1. Sn₅Rh₃La₂ (space group Ibam): r2SCAN meta-GGA frequency of the highest phonon mode 227 cm-1, ⟨ωph⟩ 125 cm-1, first-moment Debye temperature 239 K, largest gap in the phonon spectrum 17 cm-1, phonon zero-point energy EZP 23.2 meV/atom, cv at 298 K 0.204 J g⁻¹ K⁻¹
2. Y₃O₃Se (space group R3̄): r2SCAN meta-GGA frequency of the highest phonon mode 557 cm-1, highest zone-centre LO frequency 554 cm-1, ⟨ωph⟩ 270 cm-1, first-moment Debye temperature 518 K, largest gap in the phonon spectrum 42 cm-1, phonon zero-point energy EZP 50.2 meV/atom
3. triclinic WCuO₄: r2SCAN meta-GGA frequency of the highest phonon mode 938 cm-1, highest zone-centre LO frequency 938 cm-1, ⟨ωph⟩ 384 cm-1, first-moment Debye temperature 736 K, largest gap in the phonon spectrum 27 cm-1, phonon zero-point energy EZP 71.3 meV/atom
4. NbGaBa₂O₆ (space group Fm3̄m): r2SCAN meta-GGA frequency of the highest phonon mode 769 cm-1, ⟨ωph⟩ 309 cm-1, first-moment Debye temperature 592 K, largest gap in the phonon spectrum 125 cm-1, phonon zero-point energy EZP 57.4 meV/atom, cv at 298 K 0.381 J g⁻¹ K⁻¹
5. CoZnLa₂O₆ (space group R3̄): r2SCAN+U frequency of the highest phonon mode 679 cm-1, ⟨ωph⟩ 310 cm-1, first-moment Debye temperature 595 K, largest gap in the phonon spectrum 18 cm-1, phonon zero-point energy EZP 57.7 meV/atom, cv at 298 K 0.405 J g⁻¹ K⁻¹
6. MnCoAsO₆ (space group C2/c): r2SCAN+U frequency of the highest phonon mode 738 cm-1, ⟨ωph⟩ 429 cm-1, first-moment Debye temperature 824 K, largest gap in the phonon spectrum 0 cm-1, phonon zero-point energy EZP 79.9 meV/atom, cv at 298 K 0.549 J g⁻¹ K⁻¹
7. Ru₇B₃ (space group P6₃mc): r2SCAN meta-GGA frequency of the highest phonon mode 650 cm-1, ⟨ωph⟩ 273 cm-1, first-moment Debye temperature 523 K, largest gap in the phonon spectrum 157 cm-1, phonon zero-point energy EZP 50.7 meV/atom, cv at 298 K 0.284 J g⁻¹ K⁻¹; vs measured: Debye temperature = 470.2 K (polycrystal, calorimetric, T^3 term of low-temperature specific heat)
8. ordered In₀.₅Al₀.₅P (space group I4̄2d): r2SCAN meta-GGA frequency of the highest phonon mode 471 cm-1, highest zone-centre LO frequency 471 cm-1, ⟨ωph⟩ 257 cm-1, first-moment Debye temperature 493 K, largest gap in the phonon spectrum 33 cm-1, phonon zero-point energy EZP 47.8 meV/atom
9. CoP (space group Pnma): r2SCAN meta-GGA frequency of the highest phonon mode 451 cm-1, ⟨ωph⟩ 274 cm-1, first-moment Debye temperature 526 K, largest gap in the phonon spectrum 0 cm-1, phonon zero-point energy EZP 51.0 meV/atom, cv at 298 K 0.475 J g⁻¹ K⁻¹
10. SnMnMg₂O₆ (space group R3): r2SCAN+U frequency of the highest phonon mode 734 cm-1, highest zone-centre LO frequency 717 cm-1, ⟨ωph⟩ 402 cm-1, first-moment Debye temperature 771 K, largest gap in the phonon spectrum 36 cm-1, phonon zero-point energy EZP 74.7 meV/atom
11. V₃Zn₂O₈ (space group P1): r2SCAN+U frequency of the highest phonon mode 805 cm-1, highest zone-centre LO frequency 805 cm-1, ⟨ωph⟩ 381 cm-1, first-moment Debye temperature 732 K, largest gap in the phonon spectrum 8 cm-1, phonon zero-point energy EZP 70.9 meV/atom
12. MoTaFeO₆ (space group P4₂nm): r2SCAN+U frequency of the highest phonon mode 862 cm-1, ⟨ωph⟩ 360 cm-1, first-moment Debye temperature 691 K, largest gap in the phonon spectrum 27 cm-1, phonon zero-point energy EZP 67.0 meV/atom, cv at 298 K 0.400 J g⁻¹ K⁻¹
13. Al2SbAs (space group I-42d): r2SCAN+rVV10 frequency of the highest phonon mode 375 cm-1, highest zone-centre LO frequency 371 cm-1, ⟨ωph⟩ 219 cm-1, first-moment Debye temperature 420 K, largest gap in the phonon spectrum 104 cm-1, phonon zero-point energy EZP 40.7 meV/atom
14. SrAl2O4 (space group P21): r2SCAN meta-GGA frequency of the highest phonon mode 938 cm-1, highest zone-centre LO frequency 938 cm-1, ⟨ωph⟩ 427 cm-1, first-moment Debye temperature 818 K, largest gap in the phonon spectrum 35 cm-1, phonon zero-point energy EZP 79.3 meV/atom
15. Sb₂F₇ (space group P2₁/m): r2SCAN+rVV10 frequency of the highest phonon mode 686 cm-1, highest zone-centre LO frequency 686 cm-1, ⟨ωph⟩ 264 cm-1, first-moment Debye temperature 507 K, largest gap in the phonon spectrum 15 cm-1, phonon zero-point energy EZP 49.1 meV/atom
16. α-GaGeTe: r2SCAN+rVV10 frequency of the highest phonon mode 297 cm-1, ⟨ωph⟩ 154 cm-1, first-moment Debye temperature 295 K, largest gap in the phonon spectrum 24 cm-1, phonon zero-point energy EZP 28.6 meV/atom, cv at 298 K 0.262 J g⁻¹ K⁻¹